DFT results

NiReS4 [No. 10] / DFT (PBEsol) / volume per atom 14.9 A^3/atom
CuSiP2 [No. 122], +2.4% biaxial strain in the (001) plane / DFT (PBEsol) / near-Fermi-level density of states (DOS, window half-width ≈ 0.2 eV) 0.578 states/eV per atom
Ba2RuSnO6 [P4/mmm] / DFT (r2SCAN) / near-Fermi-level density of states (DOS, window half-width ≈ 0.2 eV) 0.192 states/eV per atom / spin polarisation in the vicinity of the Fermi level -79.61 % / maximum site-projected spin moment 1.489 μ_B
Mo4S4Se3Te [No. 6] / GFN1-xTB (tight binding) (remark: doubtful: it relaxed to a cell whose proportions differ from the given one's by over 8%; without LO-TO splitting) / top zone-centre optical mode 373 1/cm
MoSeTe [No. 187] / PBE+D3(BJ) / unit-cell edge length a 3.378 angstrom / c-axis lattice parameter 13.18 angstrom / crystallographic density Dx 7.715 g/cm3 / mean distance to the closest neighbouring atom 2.621 angstrom / minimum first-shell distance around Se 2.548 angstrom / longest Se–X distance (X = first-shell neighbor) 2.548 angstrom
GaB2Al3P6 [No. 157] / HSE06@PBE / calculated smallest direct gap 2.129 eV
Ti3Nb2C2N3 [No. 44], -2.25% biaxial strain in the (001) plane / MACE-MPA-0 (machine-learned potential) / volume per atom 10.0 A^3/atom
BaAg2HfTe4 [No. 35], at 4 GPa / DFT (PBE) / me* 0.32 m₀
CuSn7O8 [No. 107] / DFT (LDA) / formation energy per atom -1.42 eV per atom
NbSnS4 [No. 164] / PBE+D3(BJ) / near-Fermi-level density of states (DOS, window half-width ≈ 0.2 eV) 0.370 states/eV per atom / arithmetic mean of the Voigt and Reuss shear moduli 29.34 GPa / Young's modulus E in the Hill approximation 71.79 GPa / elastic constant C11 146.6 GPa / elastic constant C12 36.35 GPa / elastic constant C13 13.34 GPa
HgMg3S3Se [No. 156] / DFT (PBE) / volume per atom 24.9 A^3/atom
TiSiO4 [F-43m] / SevenNet-l3i5 (machine-learned potential) / volume per atom 21.0 A^3/atom
Zr2WGe6 [C222], +4.5% shear strain between [100] and [010] / DFT (PBE) / near-Fermi-level density of states (DOS, window half-width ≈ 0.2 eV) 0.280 states/eV per atom / strain energy per atom 9.928 meV per atom / shear component of the stress tensor 4.136 GPa
spinel ZnIn2O4 [No. 227] / PET-OMAD-S (machine-learned potential) / volume per atom 12.7 A^3/atom
SnGeO4, two-dimensional crystal, +0.8% uniaxial strain along a shortest lattice vector / PET-MAD-S 1.6 (machine-learned potential) / lowest zone-center optical phonon frequency (negative if imaginary) 126.1 1/cm
TaNb2C3 [No. 71] / DFT (PBE) / volume per atom 11.3 A^3/atom
HgSnCO [R3m] / SevenNet-l3i5 (machine-learned potential) / volume per atom 17.3 A^3/atom
K4Ag2AsBi [No. 38], -1.5% biaxial strain in the (001) plane / PET-MAD-S 1.6+D3(BJ) (machine-learned potential) / volume per atom 31.0 A^3/atom
AlN / rSCAN / volume per atom 10.4 A^3/atom [experimental value: volume 10.43 Å³/atom (diffraction)]
In5PBiSb3 [No. 160] / PET-MAD-S 1.6 (machine-learned potential) / elastic constant C44 19.17 GPa
Ba2CdGeO5 [No. 25], at 12 GPa / DFT (r2SCAN) / longest O–X distance (X = first-shell neighbor) 2.096 angstrom / relative change in volume ΔV/V0 -10.93 %
TiO2-B, -0.75% uniaxial strain along [010] / DFT (PBEsol) (remark: doubtful) / me* 1.93 m₀ [experimental value: unstrained TiO2 (anatase, I41/amd): electron mass 1 m_e (single crystal)]
rock salt SrS [No. 225], +3% uniaxial strain along [001] / WC / calculated band gap 2.43 eV [experimental value: unstrained SrS (Fm-3m): band gap 4.1 eV (298 K)]
InP, -1% uniaxial strain along [110] / DFT (PBEsol) / crystallographic density Dx 4.787 g/cm3 / mean distance to the closest neighbouring atom 2.539 angstrom / minimum first-shell distance around In 2.539 angstrom / longest In–X distance (X = first-shell neighbor) 2.545 angstrom / average transverse strain 0.280 % [experimental value: unstrained InP (F-43m): density 4.787 g/cm³ (300 K)]
Li2Ca4ZnCd [No. 166] / DFT (LDA) / volume per atom 24.9 A^3/atom
B2 NiAl, -1.6% biaxial strain in the (111) plane / DFT (PBEsol) / unit-cell edge length a 2.841 angstrom / crystallographic density Dx 6.206 g/cm3 / mean distance to the closest neighbouring atom 2.447 angstrom / minimum first-shell distance around Al 2.447 angstrom / longest Al–X distance (X = first-shell neighbor) 2.502 angstrom / out-of-plane strain normal to (111) 0.908 % [experimental value: unstrained NiAl (B2, Pm-3m): a = 2.887 Å; unstrained NiAl (Pm-3m): density 5.86 g/cm³]
W3MoSe8 [No. 187], -0.5% biaxial strain in the (0001) plane / GFN1-xTB (tight binding) / volume per atom 18.9 A^3/atom
Ba3Ti2SnO9 [Pmm2] / DFT (PBEsol) / formation energy per atom -2.95 eV per atom
CuSnP2 [No. 122] / MACE-MPA-0 (machine-learned potential) / lowest zone-center optical phonon frequency (negative if imaginary) 84.71 1/cm
HCrO2 [Pm], +2.4% uniaxial strain along [001], other dimensions held / RPBE / magnetic moment 0.00 Bohr magnetons per atom
InGaO3 [No. 8], -1.2% uniaxial strain along [010] / DFT (PBE) / unit-cell edge length a 12.96 angstrom / cell length b 3.232 angstrom / c-axis lattice parameter 6.135 angstrom / crystallographic density Dx 6.126 g/cm3 / mean distance to the closest neighbouring atom 1.964 angstrom / minimum first-shell distance around O 1.900 angstrom
tetragonal perovskite PbVO3 / PET-OMat-S (machine-learned potential) / volume per atom 14.5 A^3/atom [experimental value: volume 13.45 Å³/atom (90 K, diffraction)]